Computed values

orthorhombic Cu2NiSn in Amm2, orthorhombic; GGA-PBEsol; DOS near E_F (about ±0.2 eV): 0.444 states/eV per atom
orthorhombic copper peroxide in Cmcm, orthorhombic; optB86b-vdW; DOS near E_F (about ±0.2 eV): 0.785 states/eV per atom
Mo2ReS3Se3, 2D form, ε_biax = +2% in plane; GGA-PBE; DOS near E_F (about ±0.2 eV): 0.412 states/eV per atom; strain-induced change in total energy: 7.672 meV atom⁻¹; avg. in-plane σ_2D (tension > 0): 2.062 N/m
monoclinic CoPt2NiSi4 in Pm, monoclinic; r²SCAN; DOS near E_F (about ±0.2 eV): 0.236 states/eV per atom
fcc nickel; GGA-PBE; DOS near E_F (about ±0.2 eV): 1.695 states/eV per atom; Fermi-surface average of v_F: 2.759 10⁵ m/s; degree of spin polarisation around E_F: -79.49 %; maximum spin magnetic moment on a single atom: 0.627 μB; orientationally averaged unscreened plasma frequency: 6.980 eV; directionally averaged resistivity–mean free path product: 4.163 10⁻¹⁶ Ω m² [measured: ordered moment = 0.6 μB (for Ni, reduced to saturation at 0 K), plasma energy = 4.88 eV (Drude fit by eye to infrared optical constants); Ni (Fm-3m): product of resistivity and mean free path = 18.3 10⁻¹⁶ Ω m² (film, 295 K, by Fuchs' model, Fuchs-Sondheimer fit of resistivity against thickness)]
tetragonal Ba2Bi in I4/mmm, tetragonal; GGA-PBE; DOS near E_F (about ±0.2 eV): 0.656 states/eV per atom
hexagonal ordered Ta0.5Nb0.5N in P-6m2, hexagonal; r²SCAN+D3(BJ)-ATM; DOS near E_F (about ±0.2 eV): 0.165 states/eV per atom; Fermi-surface average of v_F: 4.348 10⁵ m/s; arithmetic mean of the Voigt and Reuss shear moduli: 228.7 GPa; Young's modulus E in the Hill approximation: 564.0 GPa; elastic stiffness coefficient c11: 664.2 GPa; elastic stiffness coefficient c12: 230.8 GPa
CsCl-type TiRu, under biaxial strain of -0.8% in the (110) plane; GGA-PBE; DOS near E_F (about ±0.2 eV): 0.273 states/eV per atom; Fermi-surface average of v_F: 6.414 10⁵ m/s; strain-induced change in total energy: 2.255 meV atom⁻¹; average in-plane stress (tensile positive): -3.093 GPa
cubic palladium in Fm-3m, cubic; r²SCAN; DOS near E_F (about ±0.2 eV): 2.076 states/eV per atom; Fermi-surface average of v_F: 2.897 10⁵ m/s; arithmetic mean of the Voigt and Reuss shear moduli: 42.19 GPa; Young's modulus E in the Hill approximation: 117.7 GPa; elastic stiffness coefficient c11: 214.9 GPa; elastic stiffness coefficient c12: 171.0 GPa [measured: shear modulus = 50 GPa, Young's modulus = 117 GPa (fcc), C11 = 227 GPa (cubic, single crystal, 298 K, adiabatic), C12 = 176 GPa (cubic, single crystal)]
PtAuGe2 in Pnnm, on the lattice of PtCuGe2; GGA-PBEsol; DOS near E_F (about ±0.2 eV): 0.385 states/eV per atom
NiAl2 in P21/m, +3.38% shear strain between [100] and [010]; r²SCAN; DOS near E_F (about ±0.2 eV): 0.413 states/eV per atom
tetragonal molybdenum dioxide, optimized at 5 GPa from an initial P-421m cell; LDA; DOS near E_F (about ±0.2 eV): 1.004 states/eV per atom; degree of spin polarisation around E_F: 29.66 %; maximum spin magnetic moment on a single atom: 1.107 μB; H − H_rutile: 0.000 meV atom⁻¹
hcp Zn in P63/mmc, -1% uniaxial strain along [0001]; PBE+D3(BJ); DOS near E_F (about ±0.2 eV): 0.191 states/eV per atom; Fermi-surface average of v_F: 14.67 10⁵ m/s; strain-induced change in total energy: 0.548 meV atom⁻¹; σ (uniaxial, tension positive): -0.870 GPa
Pt2Ni2GeSi3 in Pm; LAK; DOS near E_F (about ±0.2 eV): 0.314 states/eV per atom
cubic ordered Zr0.5Ti0.5 in Pm-3m, cubic; rSCAN; DOS near E_F (about ±0.2 eV): 2.113 states/eV per atom; Fermi-surface average of v_F: 3.133 10⁵ m/s
orthorhombic TiTaSiGe in Pmmm, orthorhombic, -3% equibiaxial strain in (010), other strain components zero; revTPSS; DOS near E_F (about ±0.2 eV): 0.429 states/eV per atom